First-principles data

YHfB$_{4}$ in Pmmm by DFT (PBEsol) → elastic Debye temperature 747.5 K
Ga$_{6}$CdZn$_{2}$W$_{3}$ in Fmmm by DFT (PBEsol) → elastic Debye temperature 388.4 K
TiSi$_{3}$C$_{4}$ in Amm2 by DFT (PBEsol) → elastic Debye temperature 860.6 K
AlAgMg$_{2}$Se$_{4}$ in I$\bar{4}$2m by BEEF-vdW → elastic Debye temperature 232.1 K
AlKGeO$_{4}$ in I$\bar{4}$ by DFT (PBEsol) → elastic Debye temperature 351.1 K
YIn2AlN4 in Pmm2 by PET-OMAD-S (machine-learned potential) → elastic Debye temperature 390.4 K
WYMgBaO$_{6}$ in Cm by DFT (PBEsol) → elastic Debye temperature 436.8 K
Ga3AlN2P2 in Cmm2 by DFT (PBEsol) → elastic Debye temperature 511.9 K
Al$_{2}$Ga$_{2}$N$_{3}$P in Cmm2 by MACE-MPA-0 (machine-learned potential) → elastic Debye temperature 544.5 K
GaMnInF$_{6}$ in P312 by DFT (PBEsol) → elastic Debye temperature 224.4 K
SnPbSeS in C2/m by DFT (PBEsol) → elastic Debye temperature 239.1 K
In3AlAs2Sb2 in Pmm2 by DFT (PBEsol) → elastic Debye temperature 229.7 K
Mg$_{5}$SrAs$_{4}$ in P$\bar{3}$m1 by r2SCAN meta-GGA → elastic Debye temperature 336.3 K
PtNbGe in P2$_{1}$/m by DFT (PBEsol) → elastic Debye temperature 323.3 K
InLiRbCsH$_{6}$ in P3m1 by DFT (PBEsol) → elastic Debye temperature 236.0 K
ordered IrGa$_{0.5}$Al$_{0.5}$ in P4/mmm by BEEF-vdW → elastic Debye temperature 277.3 K
Sc$_{2}$LuF$_{9}$ in R$\bar{3}$ by PET-MAD-S 1.6 (machine-learned potential) → elastic Debye temperature 427.5 K
SiO$_{2}$ in P1 by DFT (PBEsol) → elastic Debye temperature 416.6 K; vs experimental value: SiO2 (P3221): Debye temperature = 563 K (from elastic constants, acoustic-resonance spectroscopy)
Bi2ScO4F in C2/m by DFT (PBEsol) → elastic Debye temperature 305.6 K
BaLiOH in P4/nmm by DFT (PBEsol) → elastic Debye temperature 375.8 K
Al$_{4}$GaInN$_{6}$ in Cm by PET-OMat-S (machine-learned potential) → elastic Debye temperature 695.9 K
In2BiSe in R-3m by DFT-LDA → elastic Debye temperature 176.8 K
ZrBa$_{2}$Li$_{2}$Se$_{3}$S$_{2}$ in C2/m by PET-OMat-S (machine-learned potential) → elastic Debye temperature 259.4 K
RaS$_{2}$ in C2/c by DFT (PBEsol) → elastic Debye temperature 154.0 K
CsK4H5 in C2/m by DFT (PBEsol) → elastic Debye temperature 249.6 K
ordered Hf$_{0.5}$Zr$_{0.5}$Ge in R$\bar{3}$m by DFT (PBEsol) → elastic Debye temperature 295.9 K
La2Pt2Al in Immm by DFT (PBEsol) → elastic Debye temperature 207.9 K
GaPd$_{2}$La in R$\bar{3}$m by HSE06 hybrid DFT → elastic Debye temperature 230.8 K
In$_{6}$SbPTe$_{4}$ in C2/m by r2SCAN meta-GGA → elastic Debye temperature 215.1 K
AlB$_{3}$P$_{3}$As in Pm by DFT (PBEsol) → elastic Debye temperature 729.9 K
SnSr$_{4}$Si$_{2}$GeO$_{12}$ in P1 by rigid-ion Morse (force field) → elastic Debye temperature 272.6 K
MgSc2SnN4 in I-42m by HSE06 hybrid DFT → elastic Debye temperature 489.1 K